When monoclinic LaScTa₂O₈ (space group Cm, no. 8) is calculated with hybrid DFT (HSE06), the theoretical energy gap is 4.89 eV.
We ran hybrid DFT (HSE06) on 2H-aluminum phosphide and found that its theoretical energy gap is 2.68 eV. As measured, AlP (F-43m) has a band gap of 2.45 eV (300 K, indirect).
We ran DFT (r2SCAN) on a (0 1 0) slab of orthorhombic ScInN₂ (space group Pmmn, no. 59) (4.6 Å thick film) and found that its theoretical energy gap is 1.59 eV.
We ran LAK on TiSiC2 (space group R3m) and found that its theoretical energy gap is 1.70 eV.
We ran HSE06@PBE on triclinic NaLi₃PbO₄ (space group P-1, no. 2) and found that its theoretical energy gap is 2.79 eV.
We ran DFT (LDA) on monoclinic RuCoAl₂ (space group P2₁, no. 4) and found that its theoretical energy gap is 0.00 eV.
We ran DFT-PBE on a (0 1 0) slab of monoclinic Li₂VO₃ (space group Cc, no. 9) (12.7 Å thick film) and found that its theoretical energy gap is 0.00 eV.
When wurtzite cadmium sulphide (space group P6₃mc, no. 186) is calculated with HSE06@PBE, the theoretical energy gap is 2.04 eV. Experiment gives it a band gap of 2.44 eV (hexagonal (wurtzite), powder, UV-Vis diffuse reflectance).
When a sheet of GaTeCl (space group Pnnm) (2 layers) is calculated with HSE06@PBE, the theoretical energy gap is 3.08 eV.
When a (10-10) slab of wurtzite aluminum arsenide (7.0 Å thick film) is calculated with HSE03, the theoretical energy gap is 2.13 eV. In the lab, bulk AlAs (F-43m) shows a band gap of 2.2 eV (0 K).
When a (1 1 0) slab of orthorhombic TiGeSi (space group Fdd2, no. 43) (8.5 Å thick film) is calculated with DFT (LDA), the theoretical energy gap is 0.00 eV.
When Mg2GeZnO4 (space group P2/m) is calculated with DFT-PBE, the theoretical energy gap is 1.64 eV.
When a (1 1 0) slab of tetragonal Cd₂SSe (space group P4/mmm, no. 123) (8.2 Å thick film) is calculated with RPBE, the theoretical energy gap is 0.00 eV.
When a 2D sheet of PbFCl-type PbFI (1-layer-thick film) is calculated with DFT-PBE, the theoretical energy gap is 2.37 eV.
We ran LDA (VWN) on rhombohedral ReRu (space group R-3m, no. 166) and found that its theoretical energy gap is 0.00 eV.
We ran HSE06@PBE on a (1 1 0) slab of tetragonal LGSe (space group I-42d, no. 122) (4.2 Å thick film) and found that its theoretical energy gap is 3.52 eV. Experimentally, bulk LiGaSe2 (I-42d) has a band gap of 3.4 eV (powder, optical band gap).
When a (1 1 0) slab of rock-salt lithium chloride (space group Fm-3m, no. 225) (9.0 Å thick film) is calculated with hybrid DFT (HSE06), the theoretical energy gap is 6.15 eV. In the lab, bulk LiCl (rock salt, Fm-3m) shows a band gap of 9.4 eV (mostly low-temperature values).
When a (11-20) slab of trigonal GeSi₅ (space group P3m1, no. 156) (hydrogen-terminated film, 7.8 Å thick) is calculated with AM05, the theoretical energy gap is 1.17 eV.
We ran HSE06@PBE on a 2D sheet of monoclinic Sn₂Ge₆S₃Se₅ (space group Pm, no. 6) (2-layer) and found that its theoretical energy gap is 1.40 eV.
When monoclinic Mo₂S₃Se (space group Cm, no. 8) is calculated with rev-vdW-DF2, the theoretical energy gap is 0.81 eV. In experiments on Mo2S3Se (alloy, P63/mmc), the optical gap is 1.79 eV (1 layer, photoluminescence).
We ran DFT-PBE on Al8C3Si2Ge (space group Cm) and found that its theoretical energy gap is 0.00 eV.
We ran DFT-PBEsol on a (1 1 0) slab of orthorhombic Na₂ZnGeO₄ (space group C222₁, no. 20) (10.9 Å thick film) and found that its theoretical energy gap is 2.68 eV.
When hexagonal NaBa₃N (space group P6₃/mmc, no. 194) is calculated with vdW-DF-cx, the theoretical energy gap is 0.00 eV. Measurements on NaBa3N (P63/mmc) find a band gap of 0 eV (metallic, no gap).
We ran hybrid DFT (HSE06) on a (1 1 1) slab of germanium (hydrogen-terminated film, 13.3 Å thick) and found that its theoretical energy gap is 0.91 eV.